Simulation summary

Pb₂SnTiO₆ [Pmm2], +4.5% shear strain between [100] and [001] / HSE06 / theoretical band gap: 3.10 eV
LaTeCl [P4/nmm], -1.2% uniaxial strain along [110] / AM05 / electron effective mass: 0.40 electron masses
hafnium germanate [Cmmm], on the lattice of TiGeO4 / PBE / theoretical band gap: 1.96 eV
ZrGe2SiO8 [Cmmm], -0.8% biaxial strain in the (001) plane / PBEsol / energy relative to the unstrained cell: 1.718 meV/atom / mean in-plane stress, positive in tension: -3.118 GPa
NaLi₃H₄ [Pmmm] / PBE / longest distance from Li to its first shell of neighbours: 2.196 Å
InScO3 [P3m1], on the lattice of LuScO3 / WC / electron effective mass: 0.35 electron masses
HfZrSi₂O₈ [C222] / HSE06@PBE / theoretical band gap: 5.47 eV
tin(II) oxide [Pmn2₁] / rSCAN / theoretical smallest direct gap: 2.188 eV; vs expt.: SnO (P4/nmm): smallest direct gap = 2.27 eV
Bi₂SbSe₃ [P3̄m1] / rSCAN (remark: doubtful: it includes the strain energy of another functional's geometry) / formation energy: -0.09 eV per atom
tetragonal SRO327 / MACE-MPA-0 (machine-learned potential) / volume: 13.5 Å³ per atom; vs expt.: volume = 12.96 Å³/atom (diffraction)
KInP₂S₇ [C2] / PET-OMat-S (machine-learned potential) / volume: 26.9 Å³ per atom; vs expt.: volume = 24.74 Å³/atom (diffraction)
α′-Ag3In [Pm-3m], +3% uniaxial strain along [001] / r²SCAN (remark: doubtful: the k-mesh, or the interpolation on it, may be too coarse) / energy relative to the unstrained cell: -1.628 meV/atom / uniaxial stress, positive in tension: 0.013 GPa